* MgZn2-type ScFe$_{2}$: AM05 spin magnetic moment of Sc 0.27 μB, spin magnetic moment of Fe 1.46 μB
* double perovskite Ca$_{2}$AlNbO$_{6}$: r2SCAN0 calculated E$_{gap}$ 6.3 eV
* TaFe2 (P63/mmc): rVV10 average volume per atom 13 Å^3/atom
* Ni$_{3}$Sn$_{4}$ (C2/m): vdW-DF3-opt2 average volume per atom 18 Å^3/atom [experiment: volume = 17.86 Å³/atom (diffraction)]
* B2 CsBr: HSE06+D3 Θ$_{D}$ 149 K [experiment: Debye temperature = 149 K (from elastic constants, ultrasonic elastic constants at low temperature)]
* NaCrSi2O6 (C2/c): optB88-vdW calculated E$_{gap}$ 2.2 eV
* Cs$_{2}$CuCl$_{4}$ (Pnma): PBE+D3 sound velocity, longitudinal 2.32 km/s, transverse sound speed c$_{T}$ 1.05 km/s, Θ$_{D}$ 107 K
* cubic BAs (F-43m), on the r2SCAN structure: HLE17 calculated direct band gap 3.74 eV [experiment: smallest direct gap = 4.12 eV (zinc blende, 300 K, spectroscopic ellipsometry)]
* NbAu2 (P6/mmm): rVV10 unit-cell edge length a 4.735 angstrom, c-axis lattice parameter 2.792 angstrom [experiment: a = 4.61, c = 2.72 Å (diffraction)]
* Cs2HgSe2 (Pbam), on the r2SCAN+rVV10 structure: B3LYP calculated direct band gap 3.24 eV [experiment: optical gap = 3.0 eV (at an unstated temperature, by diffuse reflectance, on a powder)]
* Zn2GeO4 (R-3): RPBE unit-cell edge length a 14.614 angstrom, c-axis lattice parameter 9.760 angstrom [experiment: a = 14.22, c = 9.48 Å]
* FeBr$_{2}$ (P-3m1): r2SCAN+D4 unit-cell edge length a 3.744 angstrom, c-axis lattice parameter 6.255 angstrom [experiment: a = 3.776 Å (CdI2-type)]